DFT results

Calculations on B19 VPt (under 5 GPa) with PET-OMAD-S (machine-learned potential) yield a volume of 13.5 Å³/atom. Experimentally, VPt (P4/mmm) at ambient pressure has a volume of 14.08 Å³/atom (diffraction).
Calculations on monoclinic thallium rubidium potassium chloride TlRbK2Cl4 [P2/m] with PBEsol yield a volume of 31.9 Å³/atom.
Calculations on rhombohedral ordered Mg0.8Zn0.2Te [R-3m] with r2SCAN yield a density of 5.164 g/cm³, a mean distance to the nearest neighbour of 2.943 Å, a lattice constant a of 4.173 Å, a lattice constant c of 51.20 Å and a mean distance from the Te site to its 6 nearest neighbours of 2.953 Å.
Calculations on Au3Cu [Pm-3m] (+1% biaxial strain in the (111) plane) with optB88-vdW yield a computed band gap of 0.00 eV. In the lab, unstrained Au3Cu (ordered L1_2, Pm-3m) shows a band gap of 0 eV (metallic, no gap).
With PBEsol, we obtain for Ti8AgAuAl6 [I4/mmm] a volume of 15.8 Å³/atom.
With optB88-vdW, we obtain for BaCaTaNbO6 [F-43m] a density of states within about 0.2 eV of the Fermi level of 0.282 states/eV per atom.
With vdW-DF3-opt2, we obtain for ZnAu2Ga [P63/mmc] (at 2.5 GPa) a density of states within about 0.2 eV of the Fermi level of 0.196 states/eV per atom.
With SevenNet-0 (machine-learned potential), we obtain for monoclinic PdCo2Pt5Ni2 intermetallic [P2/m] a lowest optical phonon at the zone centre (negative if imaginary) of 42.24 cm⁻¹.
Calculations on Zn2In2GaGe [P-1] (P-1 order with 67% unlike pairs) with HSE06 (remark: doubtful: it includes the strain energy of another functional's geometry) yield a formation energy of 0.11 eV/atom.
Calculations on tetragonal CaTiO3 [I4/mcm] with PBEsol yield a volume of 11.1 Å³/atom. In the lab, CaTiO3 (I4/mcm) shows a volume of 11.76 Å³/atom (298 K, diffraction).
Calculations on trigonal In2AlP2As [P3m1] (+1.6% equibiaxial strain in (0001), other strain components zero) with r2SCAN yield an electron effective mass of 0.09 m_e.
Calculations on monoclinic C18H8N4O2 [C2/m] (uniaxially strained by -1% along [100]) with r2SCAN+D3(BJ) yield a lattice constant a of 10.24 Å, a lattice constant b of 15.96 Å, a lattice constant c of 3.748 Å, a density of 1.697 g/cm³, a mean distance to the nearest neighbour of 1.201 Å and a shortest distance from N to its first shell of neighbours of 1.311 Å. As measured, C18H8N4O2 (C2/m) has a = 10.591, b = 16.035, c = 3.802 Å (296 K, X-ray diffraction, on the paper's own axes).
With HSE06, we obtain for tetragonal Pb5Ge3O8 [I4mm] (remark: doubtful: it includes the strain energy of another functional's geometry) a formation energy of -1.06 eV/atom.
With MACE-MPA-0 (machine-learned potential), we obtain for tetragonal MgAuAg intermetallic [I4mm] a formation energy of -0.36 eV/atom.
Calculations on cubic CoIr3 intermetallic [Pm-3m] with MS-B86bl yield a volume of 13.1 Å³/atom.
Calculations on Ag10Au2In3Ga [Pmmm] with PBEsol (remark: doubtful) yield a density of states within about 0.4 eV of the Fermi level of 0.347 states/eV per atom.